Simulation summary

Within SevenNet-0 (machine-learned potential), Sr2Nb2O7 in Cmc21 (-3% uniaxial strain along [100]) is found to have a ΔE vs. the undeformed cell of 6.545 meV per atom and a longitudinal stress in uniaxial tension (+) or compression (−) of -4.268 GPa.
Within MACE-MPA-0 (machine-learned potential), cubic Al4MgLa in F-43m, no. 216 is found to have an atomic volume of 20.9 A^3/atom.
tetragonal Hg4GeSTe4 in I4mm, no. 107 (in the unit cell of Pb4GeSTe4) was studied in r2SCAN, where its density of states within about 0.2 eV of the Fermi energy equals 0.474 states/eV per atom.
Within PBEsol, Cd4ZnSeTe4 in Cm is found to have an electron effective mass m* of 0.06 mₑ.
orthorhombic ZnCuPt2 in Pmmm, no. 47 was studied in TM, where its density of states within about 0.2 eV of the Fermi energy equals 0.351 states/eV per atom, its mean Fermi velocity ⟨vF⟩ equals 7.232 10⁵ m/s and its energy difference ΔE with respect to the I4/mmm phase equals 7.48 meV per atom.
Within r2SCAN, triclinic Ga2In2B4AsP7 in P1, no. 1 (P1 ordered phase, 17% dissimilar pairs) is found to have an atomic volume of 16.9 A^3/atom.
Within r2SCAN, rhombohedral Nb2Ta3V2C7 in R3m, no. 160 is found to have a density of states within about 0.4 eV of the Fermi energy of 0.384 states/eV per atom.
Within OFR2, orthorhombic Ge3Si3C4 in Imm2, no. 44 (strained +2.25% in shear between [010] and [100]) is found to have a spectral reflectance at 589 nm of 22.56 %, a 589 nm refractive index of 2.754, an extinction coefficient k at 589 nm of 0.364, a 193 nm refractive index of 2.479 and an extinction coefficient k at 193 nm of 2.814.
AlVO4 in I41/amd was studied in PET-MAD-S 1.6+D3(BJ) (machine-learned potential), where its atomic volume equals 10.8 A^3/atom.
Within LDA, trigonal RhTeBr in P3m1, no. 156 is found to have an elastic stiffness c33 of 26.96 GPa, an elastic stiffness c44 of 12.53 GPa and a Poisson's ratio from the Hill-averaged bulk and shear moduli of 0.291.
tetragonal Al4CoRu3La2 in P-4m2, no. 115 was studied in r2SCAN, where its theoretical density equals 6.621 g cm⁻³, its nearest-neighbor distance averaged over all atoms equals 2.592 Å, its a equals 4.429 Å, its c-axis lattice parameter equals 9.562 Å and its average nearest-neighbor distance at the 5-coordinate Al site equals 2.500 Å.
Within PET-MAD-S 1.6 (machine-learned potential), tetragonal Zn3Ta5 in I4/mcm, no. 140 is found to have a wavenumber of the lowest-lying optical phonon at the Brillouin zone centre (negative if imaginary) of 48.40 cm⁻¹.
Within r2SCAN+D3(BJ), HfPtTe4 in P1 is found to have an atomic volume of 29.0 A^3/atom.
Within MS2, trigonal FeV2 in P-3m1, no. 164 is found to have a density of states within about 0.2 eV of the Fermi energy of 0.406 states/eV per atom.
Within r2SCAN+D3(BJ)-ATM, triclinic C10H6Cl2N2S2 in P-1, no. 2 (at a pressure of 1 GPa) is found to have an electron effective mass m* of 0.86 mₑ.
Within PET-OMat-S (machine-learned potential), monoclinic Ga3Ni2Mg2 in C2/m, no. 12 is found to have a formation enthalpy of -0.35 eV/atom.
Within MACE-MPA-0+D3(BJ) (machine-learned potential), monoclinic HgCa2O2Cl2 in C2/m, no. 12 is found to have a Hill shear modulus of 14.76 GPa, a Young's modulus (Voigt–Reuss–Hill average) of 40.39 GPa, a Poisson's ratio from the Hill-averaged bulk and shear moduli of 0.368, a speed of sound (longitudinal, polycrystalline) of 3.923 km s⁻¹, a transverse acoustic velocity vT in polycrystalline form of 1.792 km s⁻¹ and a Debye temperature ΘD from the average sound velocity of 222.2 K.
cubic IrRuLu2 in Fm-3m, no. 225 (in the unit cell of Sc2RuIr) was studied in r2SCAN, where its nearest-neighbor distance averaged over all atoms equals 2.771 Å and its average nearest-neighbor distance at the 8-coordinate Lu site equals 2.771 Å.
Within PET-OMat-S (machine-learned potential), AlB2-type CrB2 ((0001) in-plane biaxial strain of +3%, no out-of-plane cell relaxation) is found to have a ΔE vs. the undeformed cell of 26.90 meV per atom and a mean biaxial stress (tension positive) of 17.64 GPa.
Within mBEEF, monoclinic C8H18N2Se4 in C2/m, no. 12 is found to have an electron effective mass m* of 1.59 mₑ.
Within OFR2, rhombohedral ZnPb2MgTe4 in R3m, no. 160 (remark: doubtful: it includes the strain energy of another functional's geometry) is found to have a formation enthalpy of -0.43 eV/atom.
CHI3 in P63 (at 8 GPa) was studied in B3PW91, where its theoretical VBM–CBM gap equals 2.53 eV.
cubic Rb2SeCl6 in Fm-3m, no. 225 was studied in PET-MAD-S 1.6 (machine-learned potential), where its Hill shear modulus equals 8.20 GPa, its Young's modulus (Voigt–Reuss–Hill average) equals 20.71 GPa, its elastic stiffness c11 equals 22.09 GPa, its elastic stiffness c12 equals 10.80 GPa, its elastic stiffness c44 equals 10.53 GPa and its Poisson's ratio from the Hill-averaged bulk and shear moduli equals 0.263.
Within r2SCAN+D3(BJ), monoclinic C4H3N3 in Pc, no. 7 (remark: doubtful) is found to have an electron effective mass m* of 3.43 mₑ.
rhombohedral Pb2Ir3Sc2 in R3m, no. 160 was studied in MACE-MPA-0 (machine-learned potential), where its elastic stiffness c44 equals 43.49 GPa, its Poisson's ratio from the Hill-averaged bulk and shear moduli equals 0.334, its speed of sound (longitudinal, polycrystalline) equals 3.787 km s⁻¹, its transverse acoustic velocity vT in polycrystalline form equals 1.892 km s⁻¹ and its Debye temperature ΘD from the average sound velocity equals 235.2 K.
Within MACE-MPA-0 (machine-learned potential), cubic Ti2LaKO6 in Fm-3m, no. 225 is found to have a Hill shear modulus of 105.6 GPa, a Young's modulus (Voigt–Reuss–Hill average) of 265.4 GPa, an energy difference ΔE with respect to the Amm2 phase of 55.31 meV per atom, a Poisson's ratio from the Hill-averaged bulk and shear moduli of 0.257, a speed of sound (longitudinal, polycrystalline) of 7.971 km s⁻¹ and a transverse acoustic velocity vT in polycrystalline form of 4.559 km s⁻¹.
Cs3PoF in Pm-3m was studied in HSE06, where its theoretical smallest direct gap equals 2.426 eV and its reciprocal of the direction-averaged inverse hole effective mass equals 0.560 mₑ.
Ti4Mo3 in Cm (at 15 GPa) was studied in HSE06, where its atomic volume equals 14.9 A^3/atom.
orthorhombic GaB3N4 in Imm2, no. 44 (at a pressure of 8 GPa) was studied in r2SCAN+D4, where its atomic volume equals 9.1 A^3/atom.
Experimentally, BiSbO4 (C2/c) has a volume of 12.86 Å³/atom (293 K, diffraction). Within MACE-MPA-0+D3(BJ) (machine-learned potential), orthorhombic BiSbO4 in Cmc21, no. 36 is found to have an atomic volume of 13.4 A^3/atom.
A15 IrTi3 in Pm-3n, no. 223 (under uniaxial strain of +2.25% in the [110] direction) was studied in r2SCAN, where its ΔE vs. the undeformed cell equals -1.425 meV per atom and its longitudinal stress in uniaxial tension (+) or compression (−) equals 1.251 GPa.
Within rMS-RPBEl, tetragonal CuNi4Pt3 in I4/mmm, no. 139 (at a pressure of 10 GPa) is found to have a magnetization M of 0.46 μ_B/atom.